compound, symmetry, case, functional, remark, magnetic moment [Bohr magnetons per atom], measured
intermetallic PtPd₂Ni₆, C2/m, -, WC, -, 0.58, -
plutonium germanide (PuGe₃), Pm3̄m, -, PBEsol, not the ground state, 1.21, -
Ti₂FeIr₂PdAl₂, P4̄m2, -, HSE06, -, 0.08, -
manganese mercury carbide (Mn₂HgC), R3̄m, -, r2SCAN, -, 1.35, -
iron indium silicide (Fe₂InSi), P4/mmm, -, MS-B86bl, -, 0.20, -
intermetallic MnGaAl₃, Imma, ferromagnetic order, PBEsol, -, 0.11, -
lanthanum manganese platinum germanide (LaMnPtGe₂), I4̄m2, biaxially strained by -2% in the (001) plane, r2SCAN+SOC, -, 0.00, -
Fe3Pt12Al, P4/mmm, +1.5% biaxial strain in the (001) plane, HISS, -, 0.49, -
intermetallic Ru₂Ir₉Co, P4/mmm, "under biaxial strain of +1% in the (100) plane, other dimensions fixed", PBEsol, doubtful, 0.07, -
intermetallic Co₂RuNiCu₃, Fmm2, "I4mm ordering, 40% unlike pairs", PBEsol, -, 0.32, -
Cu₃SeF₈, C222, at the lattice parameters of Cu₃TeF₈, PBEsol, -, 0.08, -
CsRb2MnO4, I-4, on the lattice of CsRb2ReO4, PBEsol, -, 0.25, -
cobalt nitride (Co₆N), P3̄1m, ferromagnetic order, MGGAC, -, 1.60, -
CrIBr₂, C2, ferromagnetic order, HSE12, -, 0.75, -
MnAgF6, R-3, on the lattice of ReAgF6, HSE06, -, 0.50, -
Fe5Co6Ga, Cmmm, -, SOGGA, -, 1.93, -
intermetallic Ru₂CoPtNi₂, P4mm, -, PBEsol, -, 0.19, -
actinium ruthenium cobalt oxide (AcRuCoO₆), P312, -, r2SCAN, -, 0.22, -
alpha-MoCl₄, -, at the lattice parameters of NbCl₄, MS-B86bl, "doubtful: the cells may be in different spin or electronic states, so their differences needn't come from the stated change", 0.20, -
neptunium palladium silicide (NpPd₂Si₂), I4/mmm, -, HSE06, -, 0.00, -
Fe2Cu3Ge, P63/mmc, -, r2SCAN, -, 0.94, -
LiP₂VS₆, P2/c, -, rev-vdW-DF2, not the ground state, 0.18, -
zirconium niobium vanadium nitride (ZrNb₂VN₄), P2/m, ferromagnetic order, TM, -, 0.18, -
sodium cobalt tin selenide (Na₂CoSnSe₄), I4̄, -, HSE06, -, 0.00, -
CrAl4, I4/m, -, PBEsol+SOC, -, 0.09, -
intermetallic Cr₃Au₇, C2/m, -, PBEsol, not the ground state, 1.23, -
sodium molybdenum fluoride (Na₂MoF₆), P3̄1m, biaxially strained by -0.75% in the (101̄0) plane, HSE06, -, 0.22, -
intermetallic MnCo₃, P4/mmm, -, vdW-DF2, -, 1.91, "Co0.75Mn0.25 (alloy, Fm-3m): saturation moment per atom 0.5 μB (magnetisation)"
paramelaconite (Cu₄O₃), -, uniaxial strain ∥ [100]: -0.75%, r2SCAN, -, 0.28, -
intermetallic LaErNi₄Ga₂, P6̄m2, -, PBEsol, -, 0.32, -
intermetallic Fe₂Co₃Al, P3̄m1, -, PBEsol, -, 1.59, -
Sr3NiN2O, P4/mmm, -, PBEsol+SOC, -, 0.00, -